DFT results

[PBEsol, harmonic] UNpSe5 (No. 105): softest optical mode frequency at q = 0 in GGA-PBEsol (negative if unstable) = 38 cm^-1, ω_max(Γ) (PBEsol, no NAC) = 226 cm^-1, min ωph(q) over cell-doubling q (PBEsol, < 0 if imaginary) = 24 cm^-1, GGA-PBEsol frequency of the leading phonon instability (negative, 0 if absent) = 0 cm^-1, maximum phonon frequency (PBEsol) = 226 cm^-1, PBEsol mean phonon frequency ⟨ω⟩ = 128 cm^-1
[PBEsol, harmonic] UBN (No. 63): softest optical mode frequency at q = 0 in GGA-PBEsol (negative if unstable) = 128 cm^-1, ω_max(Γ) (PBEsol, no NAC) = 983 cm^-1, min ωph(q) over cell-doubling q (PBEsol, < 0 if imaginary) = 76 cm^-1, GGA-PBEsol frequency of the leading phonon instability (negative, 0 if absent) = 0 cm^-1, maximum phonon frequency (PBEsol) = 983 cm^-1, PBEsol mean phonon frequency ⟨ω⟩ = 433 cm^-1
[PBEsol, harmonic] sodium triniobate (No. 72): softest optical mode frequency at q = 0 in GGA-PBEsol (negative if unstable) = 77 cm^-1, ω_max(Γ) (PBEsol, no NAC) = 837 cm^-1, min ωph(q) over cell-doubling q (PBEsol, < 0 if imaginary) = 61 cm^-1, GGA-PBEsol frequency of the leading phonon instability (negative, 0 if absent) = 0 cm^-1, maximum phonon frequency (PBEsol) = 857 cm^-1, PBEsol mean phonon frequency ⟨ω⟩ = 366 cm^-1
[PBEsol, harmonic] NaFeF6 (R-3): softest optical mode frequency at q = 0 in GGA-PBEsol (negative if unstable) = 62 cm^-1, ω_max(Γ) (PBEsol, no NAC) = 670 cm^-1, min ωph(q) over cell-doubling q (PBEsol, < 0 if imaginary) = 30 cm^-1, GGA-PBEsol frequency of the leading phonon instability (negative, 0 if absent) = 0 cm^-1, maximum phonon frequency (PBEsol) = 731 cm^-1, PBEsol mean phonon frequency ⟨ω⟩ = 299 cm^-1
[PBEsol, harmonic] SrY2BeO5 (No. 140): softest optical mode frequency at q = 0 in GGA-PBEsol (negative if unstable) = 91 cm^-1, ω_max(Γ) (PBEsol, no NAC) = 716 cm^-1, min ωph(q) over cell-doubling q (PBEsol, < 0 if imaginary) = 94 cm^-1, GGA-PBEsol frequency of the leading phonon instability (negative, 0 if absent) = 0 cm^-1, maximum phonon frequency (PBEsol) = 838 cm^-1, PBEsol mean phonon frequency ⟨ω⟩ = 352 cm^-1
[PBEsol, harmonic] Ba2Ti2Ta3O9 (No. 123), element: Ti: softest optical mode frequency at q = 0 in GGA-PBEsol (negative if unstable) = 73 cm^-1, ω_max(Γ) (PBEsol, no NAC) = 667 cm^-1, min ωph(q) over cell-doubling q (PBEsol, < 0 if imaginary) = 42 cm^-1, GGA-PBEsol frequency of the leading phonon instability (negative, 0 if absent) = 0 cm^-1, maximum phonon frequency (PBEsol) = 759 cm^-1, PBEsol mean phonon frequency ⟨ω⟩ = 316 cm^-1
[PBEsol, harmonic] Tl3TaS4 (No. 217): softest optical mode frequency at q = 0 in GGA-PBEsol (negative if unstable) = 28 cm^-1, ω_max(Γ) (PBEsol, no NAC) = 421 cm^-1, min ωph(q) over cell-doubling q (PBEsol, < 0 if imaginary) = -8 cm^-1, GGA-PBEsol frequency of the leading phonon instability (negative, 0 if absent) = -8 cm^-1, maximum phonon frequency (PBEsol) = 423 cm^-1
[PBEsol, harmonic] calcium oxide (No. 140): softest optical mode frequency at q = 0 in GGA-PBEsol (negative if unstable) = 106 cm^-1, ω_max(Γ) (PBEsol, no NAC) = 467 cm^-1, min ωph(q) over cell-doubling q (PBEsol, < 0 if imaginary) = 32 cm^-1, GGA-PBEsol frequency of the leading phonon instability (negative, 0 if absent) = 0 cm^-1, maximum phonon frequency (PBEsol) = 549 cm^-1, PBEsol mean phonon frequency ⟨ω⟩ = 292 cm^-1; vs experiment: CaO (Fm-3m): highest zone-centre phonon 295 cm⁻¹ (infrared dielectric response)
[PBEsol, harmonic] tolovkite (IrSbS) (No. 198): softest optical mode frequency at q = 0 in GGA-PBEsol (negative if unstable) = 106 cm^-1, ω_max(Γ) (PBEsol, no NAC) = 355 cm^-1, min ωph(q) over cell-doubling q (PBEsol, < 0 if imaginary) = 71 cm^-1, GGA-PBEsol frequency of the leading phonon instability (negative, 0 if absent) = 0 cm^-1, maximum phonon frequency (PBEsol) = 357 cm^-1, PBEsol mean phonon frequency ⟨ω⟩ = 214 cm^-1
[PBEsol, harmonic] TiV2H6 (No. 139), element: H: softest optical mode frequency at q = 0 in GGA-PBEsol (negative if unstable) = 189 cm^-1, ω_max(Γ) (PBEsol, no NAC) = 1435 cm^-1, min ωph(q) over cell-doubling q (PBEsol, < 0 if imaginary) = 99 cm^-1, GGA-PBEsol frequency of the leading phonon instability (negative, 0 if absent) = 0 cm^-1, maximum phonon frequency (PBEsol) = 1462 cm^-1, PBEsol mean phonon frequency ⟨ω⟩ = 959 cm^-1
[PBEsol, harmonic] LiRhTiO4 (No. 74): softest optical mode frequency at q = 0 in GGA-PBEsol (negative if unstable) = -191 cm^-1, ω_max(Γ) (PBEsol, no NAC) = 596 cm^-1, min ωph(q) over cell-doubling q (PBEsol, < 0 if imaginary) = -179 cm^-1, GGA-PBEsol frequency of the leading phonon instability (negative, 0 if absent) = -191 cm^-1, maximum phonon frequency (PBEsol) = 651 cm^-1
[PBEsol, harmonic] BaMg2F6 (No. 193): softest optical mode frequency at q = 0 in GGA-PBEsol (negative if unstable) = 73 cm^-1, ω_max(Γ) (PBEsol, no NAC) = 557 cm^-1, min ωph(q) over cell-doubling q (PBEsol, < 0 if imaginary) = 27 cm^-1, GGA-PBEsol frequency of the leading phonon instability (negative, 0 if absent) = 0 cm^-1, maximum phonon frequency (PBEsol) = 559 cm^-1, PBEsol mean phonon frequency ⟨ω⟩ = 268 cm^-1